Sn at the Ga position in ordered Ga₀.₅Al₀.₅As (Pmn2₁) (1 in 8) was studied in PET-MAD-S 1.6+D3(BJ) (machine-learned potential), where its substitution energy equals 0.81 eV. Neutral antisite Cu on the In sublattice in 3R-copper indium oxide (28-atom cell) was studied in r²SCAN, where its net spin moment of the cell equals 2 μB and its largest spin moment on one atom equals 0.780 μB. Within SevenNet-l3i5 (machine-learned potential), the (010) facet of K₂BiSbTe₄ (C2/m) (6.7 Å film) is found to have a surface energy of 0.34 J/m2. Al2Ga2SbAs3 (Cmm2) was studied in optB88-vdW (remark: doubtful: it includes the strain energy of another functional's geometry), where its energy of mixing from Al4SbAs3 and Ga4SbAs3 in the P-43m structure equals 3.674 meV/atom. Within GGA-PBE, the (010) surface of MgCdZn2O4 (Amm2) (12.0 Å film) is found to have a work function of 5.41 eV. A neutral Mo vacancy (13-fold site) in V2Mo8Ge3Si3 (C2) (32-atom cell) was studied in GGA-PBE, where its density of states within about 0.4 eV of the Fermi level equals 0.680 states/eV per atom. platinum was studied in GGA-PBEsol, where its lattice constant a equals 3.918 Å, its density equals 21.55 g/cm³, its mean distance to the nearest neighbour equals 2.770 Å and its mean distance from Pt to its 12 nearest neighbours equals 2.770 Å. Measurements on it find a = 3.92 Å (fcc) and a density of 21450 kg/m³, or 21.45 g/cm³ (cubic, 293 K). Within PET-MAD-S 1.6 (machine-learned potential), the (110) facet of BeZnO₂ (I4̄2d) (6.0 Å film) is found to have a surface energy of 1.28 J/m2. PbSi2 (P-6m2) was studied in rSCAN (remark: doubtful: it includes the strain energy of another functional's geometry), where its formation energy equals 0.36 eV/atom. ordered Al₀.₅In₀.₂₅Ga₀.₂₅P (Pm) was studied in SCAN, where its energy of mixing from In3GaP4 and Al3GaP4 in the Pm structure equals 8.018 meV/atom. Within MACE-MPA-0 (machine-learned potential), In₃PAsSb (P3m1) is found to have an elastic constant C44 of 16.31 GPa, a Poisson's ratio (Hill average) of 0.329 and a Vickers hardness (empirical estimate) of 2.913 GPa. The (111) facet of La₂MnGa₆ (Fm3̄m) (5.1 Å film) was studied in PW91, where its theoretical band gap equals 0.00 eV. Within r²SCAN, the (010) facet of oP10-chromium tetraboride (5.4 Å film) is found to have a density of states within about 0.2 eV of the Fermi level of 0.314 states/eV per atom. Within GGA-PBE, a freestanding sheet of PdTa₂Te₃Se₃ is found to have a density of states within about 0.4 eV of the Fermi level of 0.220 states/eV per atom. Within PBE+D3(BJ), TaSnSe4 (P2/m) is found to have a formation energy of -0.54 eV/atom. Within LDA, the neutral vacancy in gray selenium (Se) (27-atom cell, from the pure elements) (remark: doubtful: it includes the strain energy of another functional's geometry) is found to have a formation energy of 1.68 eV. The (101) facet of Sr-122 (I4/mmm) (11.3 Å film) was studied in LDA (remark: doubtful), where its density of states within about 0.2 eV of the Fermi level equals 1.156 states/eV per atom. Within BLYP, Mn at the Mg position in Mg₂VBr₆ (P3̄1m) (1 in 6) (remark: doubtful: it includes the strain energy of another functional's geometry) is found to have a substitution energy of 2.06 eV. Within GGA-PBE, the (010) surface of W3Mo (Cmmm) (6.7 Å film) (remark: doubtful) is found to have a density of states within about 0.2 eV of the Fermi level of 0.836 states/eV per atom. Within rigid-ion Morse (force field), SnGe₂O₆ (C2) is found to have a volume of 18.3 Å³/atom. The (010) facet of PtNiGeSi (Pmc2₁) (11.8 Å film) was studied in GGA-PBEsol, where its density of states within about 0.2 eV of the Fermi level equals 0.489 states/eV per atom. Within PBE+D3(BJ), As at the Se position (next to 2 Pt and 1 V) in VPtSe₂Te₂ (Pm) (1 in 8) is found to have a lattice constant a of 5.772 Å, a lattice constant b of 3.731 Å, a lattice constant c of 6.112 Å, a mean distance from the doped site to its 3 nearest neighbours of 2.565 Å and a change in volume per atom of -0.056 %. The (001) surface of GeSi3 (P2/m) (6.7 Å film, hydrogen-capped) was studied in MACE-MPA-0 (machine-learned potential), where its surface energy relative to the bulk and H2 molecules equals 0.132 J/m². Within r2SCAN+rVV10, a neutral C vacancy (site 2 of 2) in graphite (C) (P63/mmc) (48-atom cell) is found to have a net spin moment of the cell of 2 μB and a largest spin moment on one atom of 0.248 μB.